Simulation summary

formula; space group; case; experiment; method; remark; highest Γ-point phonon frequency [cm-1]
NbRu2Al; Fm-3m; +1.6% uniaxial strain along [001]; -; SevenNet-0 (machine-learned potential); without LO-TO splitting; 261
gamma′-Ni3Al; Pm-3m; -; -; PET-OMat-S (machine-learned potential); without LO-TO splitting; 331
CuPt₄; I4/m, no. 87; under biaxial strain of +0.8% in the (001) plane; -; hybrid DFT (HSE06); without LO-TO splitting; 185
Ca2Pt2Ga; Immm; on the lattice of Ca2Pt2Sn; -; DFT (r2SCAN); without LO-TO splitting; 199
BiSbAs₂; R3m, no. 160; +0.5% [1-100] uniaxial strain; -; rVV10; without LO-TO splitting; 200
RbK₃Zn₂Se₄; Cm, no. 8; -; -; DFT (r2SCAN); without LO-TO splitting; 221
InGa₃Sb₃As; Pmm2, no. 25; -0.75% [100] uniaxial strain; -; DFT (PBEsol); without LO-TO splitting; 236
CaPb₂TeO₆; C2/m, no. 12; -; -; hybrid DFT (HSE06); without LO-TO splitting; 741
η-AuSn4; Ccce; -; -; optB88-vdW; without LO-TO splitting; 133
MgSe; P4₂/mnm, no. 136; at a pressure of 3 GPa; -; DFT (r2SCAN); without LO-TO splitting; 335
B31 NiSi; -; under biaxial strain of -1% in the (100) plane; NiSi (Pnma): highest zone-centre phonon 398 cm⁻¹ (film, Raman scattering at room temperature); hybrid DFT (HSE06); without LO-TO splitting; 430
Sn₇Se₅Te₂; R-3m, no. 166; lattice fixed to that of Pb₇Se₅Te₂; -; DFT (PBEsol); without LO-TO splitting; 137